First-principles data

## ordered Mo$_{0.75}$W$_{0.25}$N (P$\bar{6}$m2)
PBEsol results
density of states within about 0.2 eV of the Fermi level: 0.519 states/eV per atom

## Ba$_{3}$SiO (Imma)
PBEsol results
shear modulus (Hill average): 16.78 GPa
Young's modulus (Hill average): 44.47 GPa
Poisson's ratio (Hill average): 0.325
longitudinal speed of sound in a polycrystal: 3.551 km/s
transverse speed of sound in a polycrystal: 1.809 km/s
elastic Debye temperature: 195.2 K

## NiAs-type BaO, (10$\bar{1}$0)-plane biaxial strain: -2%
WC results
calculated band gap: 2.37 eV
experiment: unstrained BaO (Fm-3m): band gap 3.95 eV

## Na$_{2}$AgRhCl$_{6}$ (R3)
r2SCAN results
lowest optical phonon at the zone centre (negative if imaginary): 40.64 cm⁻¹

## Mn$_{3}$N (P$\bar{6}$m2)
PBEsol results
density of states within about 0.2 eV of the Fermi level: 0.666 states/eV per atom
mean Fermi velocity: 3.420 10⁵ m/s

## ScTiFeRe$_{3}$ (R3m)
PBEsol results
volume: 15.6 Å³ per atom

## Ni6CoSb (P-6m2)
PBEsol results
elastic constant C13: 133.7 GPa
elastic constant C33: 360.8 GPa
elastic constant C44: 59.83 GPa
largest spin moment on one atom: 1.895 μB
Poisson's ratio (Hill average): 0.334
longitudinal speed of sound in a polycrystal: 5.696 km/s

## ordered Mg$_{0.5}$Zn$_{0.5}$Sr (Fm$\bar{3}$m)
HSE06 results
remark: without LO-TO splitting
highest zone-center phonon frequency: 164 cm⁻¹

## LiSO3F (C2/m)
r²SCAN+D3(BJ) results
lattice constant a: 8.444 Å
lattice constant b: 7.474 Å
lattice constant c: 4.683 Å
density: 2.384 g/cm³
mean distance to the nearest neighbour: 1.538 Å
β of the conventional cell: 92.30 °
experiment: a = 8.54, b = 7.62, c = 4.98 Å (crystal structure determination, on the paper's own axes)

## Ta$_{2}$VRh (P4/mmm)
HSE06 results
bulk modulus: 237 GPa

## Ti$_{3}$GaB (Pm$\bar{3}$m)
r2SCAN results
formation energy: -0.48 eV per atom

## Ti$_{6}$CO$_{2}$ (P$\bar{3}$1m)
r2SCAN results
calculated band gap: 0.00 eV